Calculated properties

[HSEsol] ordered In0.5Ga0.5Se, 2D sheet (remark: doubtful): electron affinity = 4.28 eV
[DFT (r2SCAN)] In5PAs4 [Cm]: shortest As–neighbor distance in the first coordination shell = 2.639 Å, longest As bond length in the first coordination shell = 2.648 Å
[revPBE] Mg2AuAg [Fm-3m]: density of states N(E) averaged over approximately EF ± 0.2 eV = 0.277 states/eV per atom, average vF = 12.77 10⁵ m/s
[DFT-PBE] alpha-Si3N4 [P31c, trigonal], -1.5% equibiaxial strain in (0001): εzz (z normal to the (0001) plane) = 0.867 %
[DFT-PBE] quartz-type GaAsO4, -1.6% strain applied along the [11-20] axis: calculated VBM–CBM gap = 3.17 eV
[DFT-PBEsol] Sr2CaTa3O9 [P4/mmm, tetragonal]: volume per atom = 12.9 A^3/atom
[DFT (r2SCAN)] NiPt [R-3m, rhombohedral]: density of states N(E) averaged over approximately EF ± 0.2 eV = 0.644 states/eV per atom, average vF = 5.457 10⁵ m/s, spin polarization ratio near the Fermi energy = -47.18 %, max. atomic spin moment ms = 0.946 μ_B; vs expt.: Ni0.5Pt0.5 (alloy, Fm-3m): ordered moment = 0.28 μB (for Ni, magnetic diffuse neutron scattering)
[DFT (LDA)] TiSiO4 [Cmmm, orthorhombic], +2% strain applied along the [001] axis: calculated minimum vertical band gap = 0.959 eV
[DFT-PBE] NbSiC2 [P3m1, trigonal]: ΔHf = -0.01 eV atom⁻¹
[DFT-PBEsol] ordered In0.5Al0.5P [Ima2, orthorhombic]: energy difference ΔE with respect to the R3m ordered configuration = -6.797 meV per atom
[DFT (LDA)] ZrTiSeS3O2, 2D sheet, +2% equibiaxial in-plane strain: hole eff. mass (directional harmonic avg.) = 0.333 m0
[SevenNet-0 (machine-learned potential)] SrCaVO4 [I4mm, tetragonal]: elastic tensor component C44 = 54.56 GPa, νH = 0.362, longitudinal sound velocity vl (polycrystalline) = 6.561 km s⁻¹, shear sound speed (polycrystalline) = 3.054 km s⁻¹, θD from the mean sound velocity = 434.8 K